[DFT-PBEsol] fcc nickel: c12 = 183.1 GPa, c44 = 148.8 GPa, largest local magnetic moment (spin contribution) = 0.653 Bohr magnetons, isotropic Poisson ratio (VRH) = 0.296, longitudinal sound velocity vl (polycrystalline) = 6.282 km/s, polycrystalline transverse sound velocity = 3.383 km/s; vs observed: C12 152 GPa (single crystal, 298 K), C44 122 GPa (fcc, single crystal), ordered moment 0.6 μB (for Ni, reduced to saturation at 0 K), Poisson's ratio 0.306 (isotropic, unmagnetised), longitudinal speed of sound 6.04 km/s (polycrystal, 295 K), transverse speed of sound 3078 m/s (293 K, unmagnetised, hard)
[DFT-PBEsol] cubic Co (cobalt) (Fm-3m): c12 = 202.1 GPa, c44 = 161.4 GPa, largest local magnetic moment (spin contribution) = 1.644 Bohr magnetons; vs observed: C12 160 GPa (298 K), C44 92 GPa (298 K); Co (cubic close-packed (fcc), nanocrystalline, Fm-3m): ordered moment 1.8 μB (film, 21.6 nm, for Co, 300 K, SQUID magnetometry)
[DFT-PBEsol] bcc iron (Im-3m): c12 = 173.9 GPa, c44 = 127.3 GPa, largest local magnetic moment (spin contribution) = 2.072 Bohr magnetons, isotropic Poisson ratio (VRH) = 0.300, longitudinal sound velocity vl (polycrystalline) = 6.516 km/s, polycrystalline transverse sound velocity = 3.484 km/s; vs observed: C12 134.7 GPa (α, single crystal), C44 112 GPa (α, single crystal, 293 K, ultrasonic), ordered moment 2.175 μB (α, for Fe, 300 K, spin moment), Poisson's ratio 0.293 (bcc), longitudinal speed of sound 5900 m/s (typical value), transverse speed of sound 3220 m/s
[DFT-PBEsol] B2 iron rhodium: c12 = 195.2 GPa, c44 = 125.2 GPa, largest local magnetic moment (spin contribution) = 3.118 Bohr magnetons, isotropic Poisson ratio (VRH) = 0.332, longitudinal sound velocity vl (polycrystalline) = 5.824 km/s, polycrystalline transverse sound velocity = 2.921 km/s; vs observed: ordered moment 3.3 μB (CsCl type, for Fe, antiferromagnetic phase, neutron diffraction)
[DFT-PBE] cubic chromium nitride (remark: not the ground state): c12 = 119.4 GPa, c44 = 89.52 GPa, largest local magnetic moment (spin contribution) = 2.411 Bohr magnetons, isotropic Poisson ratio (VRH) = 0.284, longitudinal sound velocity vl (polycrystalline) = 7.490 km/s, polycrystalline transverse sound velocity = 4.114 km/s; vs observed: ordered moment 2.4 μB (for Cr, in the orthorhombic phase below the Néel point, by neutron diffraction); CrN (Fm-3m): Poisson's ratio 0.22 (film)